Simulation summary

Within vdW-DF3-opt2, LiW2N4H3 (R3m) is found to have an E_compound − E_competing phases of -4 meV per atom.

Within r2SCAN+rVV10, ZnIn2SnTe4 (P3m1) is found to have a mass density of 5.76 g cm⁻³, an E_compound − E_competing phases of 61 meV per atom and an atomization energy per atom of 2.92 eV atom⁻¹.

BPS4 (I222) was studied in r2SCAN+rVV10, where its mass density equals 2.17 g cm⁻³ and its atomization energy per atom equals 4.05 eV atom⁻¹. Experimentally, it has a density of 1.98 g/cm³ (α, orthorhombic, experimental, not X-ray).

Within G0W0 with spin-orbit coupling, RbBr3 (Pnma) is found to have a theoretical Eg of 4.5 eV.

SrRh4Zn6 (P-6m2) (wavelength: 633, thickness: 10) was studied in GGA-PBEsol, where its lowest of the three principal plasma energies equals 2.98 eV, its reflectivity R(λ = 633 nm) equals 65 %, its −ε1/ε2 at 633 nm equals 0.56, its CIELAB lightness equals 83, its a* value equals 1 and its CIE 1976 colour parameter b* equals 6.

Within r2SCAN+rVV10, Sb2O3 (C2/m) is found to have a mean atomic volume of 17 Å^3/atom. When Sb2O3 (Fd-3m) is measured, the volume is 17.10 Å³/atom (diffraction).

Within rev-vdW-DF2, GeCl2 (Pnnm) is found to have a total magnetic moment per atom of 0.0 μ_B/atom.

monoclinic Rb2KLuF6 was studied in HSE, where its theoretical Eg equals 8.5 eV.

PtCuBe2 (I4/mmm) was studied in linear response in r2SCAN, where its e-ph coupling parameter λ from the r²SCAN meta-GGA equals 0.56.

Sr2BiTaO6 (Cmc2_1) was studied in r²SCAN, where its largest principal effective mass of holes equals 22.6 m_e, its energy separation between the highest and second-highest valence bands at the VBM k-point equals 0.67 eV, its smallest vertical gap to the next band up among states near the conduction band edge equals 0.62 eV, its minimum energy spacing between the highest and second-highest valence bands near the band edge equals 0.57 eV, its energy separation between the CBM and the opposite-spin conduction band edge equals 0.00 eV and its splitting between the spin-up and spin-down valence band maxima equals 0.00 eV.

Tl2TiF6 (P-3m1) was studied in HSE, where its theoretical direct band gap equals 5.79 eV, its mass density equals 6.09 g cm⁻³ and its E_compound − E_competing phases equals -20 meV per atom.

Within r2SCAN+rVV10, from the Fermi surface, Sr5Tl4I2 (I4/mmm) is found to have an average Drude plasma frequency of 4.00 eV.

Within r²SCAN, Li2HfWO6 (R3) is found to have an ε∞ (r2SCAN) of 4.72.

Within r²SCAN, LiLuO2 (Pnma) (remark: without LO-TO splitting) is found to have an ω_max(Γ) of 681 1/cm.

AsCl5 (Pmmn) was studied in r²SCAN, where its mean atomic volume equals 30 Å^3/atom.

RbBr2F (Cmcm) was studied in r2SCAN+rVV10, where its heat of formation equals -1.5 eV atom⁻¹.

MgSnSb2 (P-4m2) was studied in PBEsol, Reuss's bound at 300 K, where its BR (300 K, PBEsol) equals 38.4 GPa.

Within r2SCAN with spin-orbit coupling, BiCl3 (R32) is found to have a r²SCAN single-axis weight of the spin polarisation at the bottom of the conduction band of 100 % and a r2SCAN VBM valley splitting of 0.000 meV.

Within r2SCAN+rVV10, Ba4(O2)Br6 (P4_2/nmc) is found to have a mean atomic volume of 34 Å^3/atom.

Within r2SCAN, averaged at 300 K, Pb2LuSbO6 (R3) is found to have a ⟨mh*⟩ of 1.64 m_e.

VMo2SiC (Cmcm) was studied in r²SCAN, where its total magnetic moment per atom equals 0.0 μ_B/atom.

Within r2SCAN+rVV10, WMoO6 (R3) is found to have a static dielectric constant of 28.

PbCN2 (C2/m) was studied in r²SCAN, where its mass density equals 6.05 g cm⁻³, its E_compound − E_competing phases equals 72 meV per atom and its atomization energy per atom equals 4.94 eV atom⁻¹. Experimentally, PbCN2 (Pnma) has a density of 6.8 g/cm³.

Within r2SCAN+rVV10, ZrCl4 (C2/m) is found to have a mass density of 3.01 g cm⁻³, an E_compound − E_competing phases of 16 meV per atom and an atomization energy per atom of 4.39 eV atom⁻¹. In the lab, ZrCl4 (P2/c) shows a cohesive energy of 4.28 eV per atom (heats of formation). In the lab, ZrCl4 (monoclinic, P2/c) shows a density of 2.803 g/cm³ (288 K).